Calculated properties

r2SCAN predicts that a sheet of FeBr2 (+1% biaxial strain in its plane) has an electronic density of states near the Fermi level (within about 0.2 eV) of 0.916 states/eV per atom, a DOS spin polarization near E_F of -100 %, a maximum site-projected spin moment of 3.588 μB, an E_strain of 1.199 meV atom⁻¹ and a mean normal membrane stress (tension positive) of 0.509 N/m.
Experimentally, MoN (P63mc) has a bulk modulus of 360 GPa (polycrystal, ultrasonic velocities). r2SCAN predicts that NiAs-type MoN in P63/mmc has an incompressibility of 360 GPa.
Measurements on CuO (C2/c) find a volume of 10.11 Å³/atom (diffraction). PBE gives CuO in Fm-3m a volume of 9.6 A^3/atom.
r2SCAN predicts that monoclinic CdSnSi2O6 in C2/c, No. 15 (-1.2% biaxial strain parallel to (001)) has a unit cell dimension a of 10.53 Å, a b lattice parameter of 9.078 Å, a lattice parameter c of 5.467 Å, a mass per unit volume of 5.034 g/cm^3, an average nearest-neighbour interatomic distance of 1.743 Å and a shortest Cd–neighbor distance in the first coordination shell of 2.239 Å.
MACE-MPA-0+D3(BJ) (machine-learned potential) gives cubic BaBrI in F-43m, No. 216 (at 8 gigapascals) (remark: without LO-TO splitting) a maximum zone-center phonon frequency (no LO-TO splitting) of 133 cm^-1.
PET-MAD-S 1.6 (machine-learned potential) predicts that AlIn3NSb3 in R3m (-1.2% biaxial strain in the (0001) plane) has a volume of 27.0 A^3/atom.
GLLB-SC gives Sn2GeSeTe2 in P3m1 a hole effective mass (harmonic mean over directions) of 0.088 m0.
When unstrained Au (Fm-3m) is measured, the volume is 16.88 Å³/atom (293 K, diffraction). r2SCAN gives Au in Fm-3m (-1.5% biaxial strain in the (001) plane) a volume of 17.5 A^3/atom.
PBE predicts that CaFe2S4 in I41/amd (at 9 GPa) (remark: doubtful: the average over energy may be far from the value at the Fermi level itself, and can even change the other way) has an electronic density of states near the Fermi level (within about 0.4 eV) of 0.516 states/eV per atom.
PET-OMat-S+D3(BJ) (machine-learned potential) predicts that trigonal WMoS2Se2 in P3m1, No. 156 (-1.2% biaxial strain parallel to (0001)) has a volume of 18.3 A^3/atom.
PBE predicts that tetragonal Tl6Sb5Bi in P-4m2, No. 115 (-2% [100] uniaxial strain) has a calculated electronic band gap of 0.00 eV.
PBE gives rhombohedral ordered SnSe0.5Te0.5 in R-3m, No. 166 (+6.75% [1-100]/[0001] shear strain) an average nearest-neighbour interatomic distance of 2.979 Å, a shortest Te–neighbor distance in the first coordination shell of 3.097 Å and a longest center-to-vertex distance in the Te coordination polyhedron of 3.231 Å.
SevenNet-0 (machine-learned potential) predicts that In6AlAs7 in I-4m2 has a lowest zone-center optical phonon frequency (negative if imaginary) of 28.48 cm^-1.
rev-vdW-DF2 gives VGe2Sb in P3m1 (at 4 GPa) a volume of 21.3 A^3/atom.
Measurements on unstrained SiC (24-layer polytype, R3m) find a volume of 10.37 Å³/atom (diffraction). GFN1-xTB (tight binding) gives 24R-SiC in R3m (+1% biaxial strain in the (0001) plane) a volume of 11.5 A^3/atom.
In experiments on GeO2 (amorphous), the optical gap is 5.63 eV. r2SCAN predicts that ideal β-cristobalite germanium oxide has a calculated electronic band gap of 3.65 eV.
LDA gives orthorhombic ZrScPb2 in Pmma, No. 51 (constrained to the ZrTiPb2 lattice) an average nearest-neighbour interatomic distance of 2.919 Å and a mean Sc-site bond distance (CN = 12) of 3.144 Å.
PET-OMat-S (machine-learned potential) predicts that tetragonal Ti2Ta2Co5Ni in P4mm, No. 99 has a ΔE_f of -0.22 eV atom⁻¹.
r2SCAN predicts that W2SSe3 in Pmn21 (-1.5% biaxial strain in the (001) plane) has a hole effective mass (harmonic mean over directions) of 0.833 m0.
WC predicts that α-elemental tin has an electronic density of states near the Fermi level (within about 0.2 eV) of 0.066 states/eV per atom.
Experiment gives Li6NBr3 (Fm-3m) a volume of 17.59 Å³/atom (diffraction). r2SCAN gives Li6NBr3 in I4/m a volume of 17.7 A^3/atom.
PBE+D3(BJ) gives Janus SnSSe in P3m1, No. 156 a volume of 24.0 A^3/atom.
vdW-DF-cx gives tetragonal KLaRu2S6 in P4/mmm, No. 123 an electronic density of states near the Fermi level (within about 0.2 eV) of 1.044 states/eV per atom.
PBEsol predicts that 15R-zinc(II) sulfide (starting from R3m structure 2) has a relative energy E_rel vs. the R3m (form 1) polymorph of -0.50 meV atom⁻¹.